## monoclinic Sc₆Se₂S₃ [No. 12]
r²SCAN+rVV10 results
degree of elongation of the equilibrium particle shape: 1.01
degree of flatness of the equilibrium particle shape: 1.005
weighted surface energy of the Wulff shape: 0.79 J m-2
formation energy at a particle size of 5 nm: -1.687 eV/atom

## orthorhombic Rh₂CaO₄ [No. 62]
DFT-HSE06 results
theoretical minimum direct energy gap: 2.80 eV

## orthorhombic Ga₂ZnGeN₄ [No. 31]
DFT-HSE06 results
smallest HSE06 direct gap between the first and second conduction bands near the band edge (up to 5 eV): 2.46 eV

## monoclinic In₃Mg₉Ba [No. 12]
DFT-r2SCAN results
mean energy for a set of vacant lattice sites: 0.71 eV

## cubic TiS2 [Fd-3m]
r²SCANh results
theoretical bandgap energy: 0.27 eV
experiment: TiS2 (P-3m1): band gap = 0.3 eV (give or take 0.1, an indirect gap, at an unstated temperature, by angle-resolved photoemission, on a nearly stoichiometric sample)

## orthorhombic RuLuB₂ [No. 62], face: (2 1 0), rich: Lu
DFT-r2SCAN results
surface formation energy of the most stable termination of the (210) facet at the upper limit of the lutetium chemical potential: 1.88 J m-2
(210) work function (most stable termination, Lu-rich limit): 2.82 eV

## rhombohedral Sb₂Se₂S [No. 166]
HSE06+D3 results
formation energy: -0.26 eV/atom

## tetragonal Sn₃PtBa(112) slab [No. 107]
RPBE results
RPBE molecular adsorption energy of CO₂: -0.15 eV

## triclinic MnBeNaF₅ [No. 2]
r²SCAN+U results
formation energy: -3.19 eV/atom

## Zn5Al7 [P-3m1]
DFT-r2SCAN results
net transport spin polarization along the majority-spin direction: 0.00 %
lowest intraband plasma frequency over all polarization directions: 8.05 eV
maximum plasma frequency over all directions: 9.02 eV
ρλ figure of merit: 8.4 10⁻¹⁶ Ω m²
(ρλ)_min (best transport axis): 7.8 10⁻¹⁶ Ω m²
(ρλ)_max (worst axis): 10.0 10⁻¹⁶ Ω m²

## monoclinic ordered Bi₂Te₀.₅S₂.₅ [No. 8]
r²SCAN+rVV10 results
crystallographic density Dx: 6.70 g/cc
energy above the convex hull of competing phases: 30 meV per atom
cohesive energy: 3.20 eV/atom

## trigonal Sc₂Te₃ [No. 164]
r²SCAN+rVV10 results
average volume per atom: 30.6 Å3/atom
experiment: Sc2Te3 (Fddd): volume = 29.41 Å³/atom (298 K, diffraction)